DFT results

According to HSE06@PBE, the (100) GeSi₃ surface (space group #31) (3.9 Å thick hydrogen-passivated film) has a calculated smallest direct gap of 4.037 eV. According to PET-OMat-S (machine-learned potential), MgCd₅Te₅Se (space group #8) has a shear modulus (Hill average) of 13.24 GPa, a Young's modulus (Hill average) of 35.41 GPa, a highest zone-centre vibration of the computed cell of 250.5 cm⁻¹, an energy of mixing from Cd6Te5Se and Mg6Te5Se in the P31m structure of -1.330 meV/atom, a Poisson's ratio (Hill average) of 0.337 and a longitudinal speed of sound in a polycrystal of 3.225 km/s. According to DFT (LDA), AlInGa₂P₃As (space group #6) (remark: doubtful: it includes the strain energy of another functional's geometry) has an energy of mixing from In2Ga2P3As and Al2Ga2P3As in the Amm2 structure of 9.251 meV/atom. According to DFT (PBEsol), the (010) YPb₂VO₆ surface (space group #38) (thickness t = 6.2 Å) has an ionization potential of 5.12 eV. At the DFT (PBEsol) level, substitutional Pb on the Al site (Pb_Al) in Sc₂GaAlO₆ (space group #146) (1 in every 4 substituted) shows a net spin moment of the cell of 0.998 μB and a largest spin moment on one atom of 0.244 μB. According to DFT (LDA), a sheet of CdCl₂ (space group #166) (layer count 1) has a formation energy of -1.22 eV per atom. At the DFT (PBE) level, the (100) SrIn₂Al₂ surface (space group #44) (thickness t = 9.4 Å) shows a surface energy of 0.57 J/m². At the PET-MAD-S 1.6 (machine-learned potential) level, SrCaH₄ (space group #26) (remark: without LO-TO splitting) shows a highest zone-center phonon frequency of 1141 cm⁻¹. According to DFT (PBE), LaFe2Si2 (space group I4/mmm) has a density of states within about 0.2 eV of the Fermi level of 0.730 states/eV per atom. At the DFT (PBEsol) level, Cu₂InAlO₄ (space group #12) shows a shear modulus (Hill average) of 54.07 GPa, a Young's modulus (Hill average) of 145.6 GPa, a Poisson's ratio (Hill average) of 0.346, a longitudinal speed of sound in a polycrystal of 6.244 km/s and a transverse speed of sound in a polycrystal of 3.030 km/s. According to PBE+D3, ZnSnO3 (space group C2/m) has a mean electron effective mass of 0.19 electron masses. At the hybrid DFT (HSE06) level, the (001) orthorhombic perovskite BaCeO₃ surface (space group #62) (thickness t = 12.4 Å) shows an ionization potential of 6.09 eV. According to SevenNet-l3i5 (machine-learned potential), GaAlO₃ (space group #8) has a volume of 10.3 Å³ per atom. According to DFT (r2SCAN), the (100) Ru₃Pt surface (space group #44) (thickness t = 5.4 Å) has a density of states within about 0.2 eV of the Fermi level of 1.411 states/eV per atom. At the PBE+D3(BJ) level, LiBiCl₂Br₂ (space group #65) shows a hole mass (harmonic mean over directions) of 0.720 m_e. According to DFT (LDA), a sheet of orthorhombic GeS (N = 4 layers) has an ionization potential of 5.22 eV. Experiment gives GeS (orthorhombic (GeS-type, Pnma)) an ionisation energy of 5.7 eV (photoemission). At the optB88-vdW level, the (110) surface of W (space group Im-3m) (9.0 Å film) shows a density of states within about 0.2 eV of the Fermi level of 0.730 states/eV per atom. According to DFT (PBE), a sheet of AsSbSTe2 (under +1.6% of biaxial strain in its plane) (remark: doubtful) has an ionization potential of 5.75 eV. At the DFT (PBE) level, a neutral vacant Al site (Va_Al) (site 1 of 3) in Be₂Al₃GaO₈ (space group #6) (42-atom supercell) shows a mean outward shift of the defect site's first shell of neighbours of 0.138 Å and a largest shift of a host atom of 0.264 Å. At the DFT (r2SCAN) level, the (010) ScAlN₂ surface (space group #59) (thickness t = 10.9 Å) shows a calculated band gap of 1.50 eV. According to DFT (PBEsol), Sc₂PbSnO₆ (space group #146) has a calculated widest gap near the Fermi level of 2.279 eV and a calculated gap between filled and empty levels of 2.279 eV. At the r2SCAN+D3(BJ) level, α-SnO (space group #129) shows a density of states within about 0.4 eV of the Fermi level of 0.030 states/eV per atom. At the SevenNet-0 (machine-learned potential) level, the (001) surface of FeTi2S4 (space group C2/m) (5.1 Å film) shows a surface energy of 1.33 J/m². According to hybrid DFT (HSE06), substitutional Mg on the Cd site (Mg_Cd) in zinc-blende CdO (1 in every 16 substituted) has a calculated widest gap near the Fermi level of 1.182 eV and a calculated gap between filled and empty levels of 1.182 eV. Experiment gives undoped CdO (Fm-3m) an optical gap of 2.5 eV (direct). According to DFT (r2SCAN), the (010) CdZnSSe surface (space group #26) (thickness t = 7.0 Å) has an electron affinity of 3.77 eV. According to r2SCAN+D3(BJ), substitutional Bi on the Ca site (Bi_Ca) in SrCaTi₂O₆ (space group #121) (1 in every 4 substituted) has a calculated widest gap near the Fermi level of 2.762 eV and a calculated gap between filled and empty levels of 0.000 eV. According to DFT (PBEsol), a neutral Ge-on-W antisite (Ge_W) in WTiSiGe (space group #25) (32-atom cell, chemical potentials of the pure elements) has a formation energy of 0.82 eV. According to DFT (PBE), the (100) RuNiSi₄ surface (space group #12) (thickness t = 18.8 Å) has a work function of 4.99 eV. According to WC, AlGa₅As₄Sb₂ (space group #1) (remark: doubtful: the gap is so narrow that the bands may be inverted) has a hole mass (harmonic mean over directions) of 0.053 m_e. At the BLYP level, the (001) rock-salt ZrN surface (thickness t = 13.7 Å) shows a work function of 2.04 eV. In the lab, ZrN (Fm-3m) shows a work function of 3.9 eV. At the hybrid DFT (HSE06) level, the (101̄1) hexagonal Na₃Sb surface (space group #194) (thickness t = 8.3 Å) shows an electron affinity of 2.27 eV. In the lab, Na3Sb (hexagonal, P63/mmc) shows an electron affinity of 2.5 eV (n-type photocathode). According to DFT (PBE), the (112̄0) Ru₃Cu surface (space group #187) (thickness t = 6.8 Å) has a work function of 4.44 eV.